Simulation summary

## BeHgS2 (P-4m2), Ag substituting for Hg, 1 in 8
r2SCAN+SOC results
calculated largest E_g near the Fermi energy: 1.473 eV
calculated energy gap between occupied and unoccupied states: 0.000 eV

## WMoSSe3, neutral Se vacancy (site 1 of 3) in a sheet, 36-atom cell
HISS results
calculated largest E_g near the Fermi energy: 1.704 eV
calculated energy gap between occupied and unoccupied states: 1.704 eV

## monoclinic MgSb2F8 (C2/m, monoclinic)
HSE06+D3 results
unit-cell parameter a: 9.304 Å
b-axis lattice constant: 6.925 Å
length of lattice vector c: 5.161 Å
theoretical density: 4.401 g/cm^3
average distance from each atom to its closest neighbor: 1.996 Å
interaxial angle β in the conventional cell: 107.7 °

## cubic Cu4InSb (F-43m, cubic), neutral In_Cu, relative to the pure elements, supercell of 24 atoms
LDA results
remark: doubtful
E_form: 0.44 eV

## monoclinic TaRh2 (C2/m, monoclinic)
GGA-PBEsol results
electronic DOS in a window of about ±0.4 eV centered on the Fermi energy: 1.084 states/eV per atom

## orthorhombic MgHf5Ni6 (Immm, orthorhombic)
r²SCAN results
volume: 15.6 Å³ per atom

## cubic WRu2Al (Fm-3m, cubic), neutral V_Ru, periodic cell with 32 atoms
r2SCAN+SOC results
electronic DOS in a window of about ±0.4 eV centered on the Fermi energy: 0.837 states/eV per atom

## InGeS3, ultrathin sheet
HISS results
calculated largest E_g near the Fermi energy: 2.007 eV
calculated energy gap between occupied and unoccupied states: 2.007 eV

## tetragonal TiIr2In (P4/mmm, tetragonal), (1 1 0) slab, film 10.5 angstroms in thickness
HSE results
remark: doubtful: it includes the strain energy of another functional's geometry
surface energy per unit area: 2.08 J m-2

## monoclinic TlZnCl3 (Cc, monoclinic), I_Cl (site 2 of 3), site fraction 1/18
HSE results
remark: doubtful: two programs disagree under PBEsol
unit-cell parameter a: 8.573 Å
b-axis lattice constant: 11.16 Å

## trigonal Ba2CaRuFe2O9 (P-3m1, trigonal)
HSE results
remark: doubtful: it includes the strain energy of another functional's geometry
E_mix (ref. Ba3RuFe2O9 and Ca3RuFe2O9, both P-3m1): 8.177 meV atom⁻¹

## rhombohedral Ti2Mo3 (R-3m, rhombohedral), (11-20) slab, film 13.2 angstroms in thickness
HSE results
calculated E_gap: 0.00 eV

## tetragonal WRu2Zn (P4/mmm, tetragonal)
vdW-DF3-opt1 results
remark: doubtful: it includes the strain energy of another functional's geometry
formation enthalpy: -0.08 eV per atom

## tetragonal Pt12Pd3Ga (P4/mmm, tetragonal), neutral V_Pd (site 2 of 2), periodic cell with 32 atoms
r²SCAN results
mean outward displacement of first-shell atoms from the defect site: -0.047 Å
maximum displacement of a host atom from its unrelaxed position: 0.081 Å

## MgSnSi2O6, neutral V_O (next to 1 Mg and 2 Si) in a sheet, periodic cell with 30 atoms
LDA results
remark: doubtful
electron affinity (EA): 1.35 eV

## D019 WIr3 (P63/mmc), Au substituting for Ir, 1 in 18
MS1 results
remark: doubtful: it includes the strain energy of another functional's geometry
substitutional energy: 1.82 eV

## orthorhombic ordered Cd0.75Zn0.25Te (Pmc21, orthorhombic)
PET-OMAD-S (machine-learned potential) results
min. optical phonon freq. at Γ (imag. as negative): 22.71 cm^-1

## tetragonal Mg2TiSn (P4/mmm, tetragonal), neutral Ti_Mg, periodic cell with 32 atoms
OFR2 results
electronic DOS in a window of about ±0.4 eV centered on the Fermi energy: 0.682 states/eV per atom

## monoclinic ordered Mo0.5W0.5Ti2Al3 (Cm, monoclinic)
PET-MAD-S 1.6 (machine-learned potential) results
remark: doubtful: it relaxed to a cell whose proportions differ from the given one's by over 8%
bulk elastic modulus: 126 GPa

## ZrB2, (10-11) film, about 13 Å thick, with Ti for the outermost Zr
GGA-PBEsol results
electronic DOS in a window of about ±0.2 eV centered on the Fermi energy: 0.247 states/eV per atom

## orthorhombic ordered Ga0.2Al0.8P0.2As0.8 (Imm2, orthorhombic), (1 0 0) slab, film 4.0 angstroms in thickness
GGA-PBEsol results
calculated minimum direct band gap: 1.913 eV

## Ca5PdAu4 (P4/mmm), (110) surface, 7.5 Å film
HSE results
electronic DOS in a window of about ±0.2 eV centered on the Fermi energy: 0.471 states/eV per atom

## orthorhombic ordered GaP0.5As0.5 (Pmc21, orthorhombic)
mBJ results
calculated largest E_g near the Fermi energy: 1.979 eV
calculated energy gap between occupied and unoccupied states: 1.979 eV
measured: GaP0.5As0.5 (alloy, F-43m): band gap 2.0 eV (300 K)

## cubic FeW3 (Fm-3m, cubic)
PET-OMat-S (machine-learned potential) results
formation enthalpy: 0.22 eV per atom